Simulation summary

In the lab, BeAlSiO5H (P21/c) shows c = 4.633 Å (euclase, monoclinic, single crystal, 300 K, P21/a setting, single-crystal XRD, on the paper's own axes). Within RPBE, BeAlSiO$_5$H [P2$_1$/c] is found to have a lattice parameter along the a axis of 4.724 Å, a lattice parameter b of 14.631 Å, a length of lattice vector c of 4.867 Å and a unit cell parameter beta of 100.50 degrees. Experiment gives AuRbCl4 (C2/c) b = 5.902 Å (crystal structure determination, on the paper's own axes). AuRbCl$_4$ [C2/c] was studied in revPBE+D3, where its lattice parameter along the a axis equals 12.394 Å, its lattice parameter b equals 5.792 Å, its length of lattice vector c equals 10.051 Å and its unit cell parameter beta equals 101.45 degrees. In the lab, MnBi2Te4 (R-3m) shows a = 4.334, c = 40.91 Å (diffraction). MnBi$_2$Te$_4$ [R-3m] was studied in vdW-DF3-opt2, where its lattice parameter along the a axis equals 4.313 Å and its length of lattice vector c equals 40.852 Å. Experimentally, EuIn2As2 (P63/mmc) has a = 4.207, c = 17.889 Å (hexagonal, single crystal, 90 K). Within r²SCAN, EuIn2As2 [P63/mmc] is found to have a lattice parameter along the a axis of 4.238 Å and a length of lattice vector c of 17.890 Å. In experiments on Al20Ti2La (Fd-3m), a = 14.771 Å (298 K, diffraction). Al$_{20}$Ti$_2$La [Fd-3m] was studied in PBE0, where its lattice parameter along the a axis equals 14.667 Å. CrB-type PdZr was studied in optB86b-vdW, where its lattice parameter along the a axis equals 3.347 Å, its lattice parameter b equals 10.343 Å and its length of lattice vector c equals 4.352 Å. In experiments on GeP (C2/m), a = 15.195, b = 3.634, c = 9.194 Å (single crystal, single-crystal X-ray diffraction, on the paper's own axes). monoclinic GeP [C2/m] was studied in AM05 (remark: it relaxed far from the starting structure), where its lattice parameter along the a axis equals 21.821 Å, its lattice parameter b equals 3.609 Å, its length of lattice vector c equals 11.629 Å and its unit cell parameter beta equals 124.02 degrees. In experiments on Pd3Hf (P63/mmc), a = 5.595, c = 9.192 Å (diffraction). D024 Pd$_3$Hf [P6$_3$/mmc] was studied in r²SCAN, where its lattice parameter along the a axis equals 5.615 Å and its length of lattice vector c equals 9.220 Å. Experiment gives Ge3N4 (Fd-3m) a = 8.213 Å (γ, spinel). Within r²SCAN-L, gamma-Ge$_3$N$_4$ [Fd-3m] is found to have a lattice parameter along the a axis of 8.249 Å. As measured, Rb2CuCl4 (Cmce) has a = 15.534, b = 7.197, c = 7.187 Å (diffraction, on the paper's own axes). Within HSE06, Rb2CuCl4 [Cmce] is found to have a lattice parameter along the a axis of 15.628 Å, a lattice parameter b of 7.321 Å and a length of lattice vector c of 7.321 Å. In the lab, NiB (Cmcm) shows a = 2.93 Å (oC8, on the paper's own axes). CrB-type NiB was studied in r²SCAN, where its lattice parameter along the a axis equals 2.921 Å, its lattice parameter b equals 7.312 Å and its length of lattice vector c equals 2.966 Å. When Os (P63/mmc) is measured, a = 2.733, c = 4.319 Å (hcp, 298 K). Os [P63/mmc] was studied in r²SCAN+rVV10, where its lattice parameter along the a axis equals 2.731 Å and its length of lattice vector c equals 4.308 Å.